1T-vanadium diselenide
functional: DFT-LDA
remark: without LO-TO splitting
top zone-centre optical mode: 363 cm-1

beta-gallium(III) selenide in Cc
functional: r²SCAN
heat of formation: -0.70 eV per atom
expt.: Ga2Se3 (phase not stated): formation enthalpy = -405.85 kJ/mol (298 K)

pentatitanium trisilicide in P6_3/mcm
functional: BEEF-vdW
unit-cell edge length a: 7.459 Å
c-axis length: 5.115 Å
expt.: a = 7.47 Å (hP16)

zinc-blende indium antimonide in F-43m
functional: DFT-LDA
TO phonon frequency at Γ: 178 cm-1
expt.: zone-centre TO phonon = 185 cm⁻¹ (zincblende, k = 0)

double perovskite cesium sodium iron chloride in Fm-3m, structure optimized with r2SCAN+rVV10+U
functional: B3LYP
calculated electronic band gap: 3.18 eV
expt.: band gap = 2.07 eV

cubic zinc sulfide
functional: r2SCAN+rVV10
unit-cell edge length a: 5.369 Å
expt.: a = 5.41 Å (cubic, 300 K)

filled skutterudite Ru4CeSb12
functional: r2SCAN0
spin moment per Ce atom: 1.04 Bohr magnetons

FeB-type titanium monosilicide
functional: PBE+D3
heat of formation: -0.86 eV per atom
expt.: formation enthalpy = -39.2 kcal/mol (orthorhombic)

sodium magnesium fluoride in Pnma
functional: HSE
incompressibility: 74 GPa
expt.: bulk modulus = 75.7 GPa (orthorhombic perovskite, single crystal, 298 K, adiabatic)

trippkeite copper(II) metaarsenite
functional: r2SCAN+U
remark: the highest polar mode's
TO phonon frequency at Γ: 751 cm-1

FeB-type manganese monoboride in Pnma
functional: revPBE+D3
heat of formation: -0.58 eV per atom
expt.: formation enthalpy = -75.3 kJ/mol (orthorhombic, 298.15 K)

boron carbide in Cm
functional: LAK
isotropic modulus of rigidity: 221 GPa
E_iso: 508 GPa
polycrystalline Poisson's ratio ν: 0.151
expt.: B4C (B4C type, R-3m): Poisson's ratio = 0.207; B4C (R-3m): shear modulus = 185 GPa (298 K); B4C (rhombohedral, R-3m): Young's modulus = 450 GPa (293 K)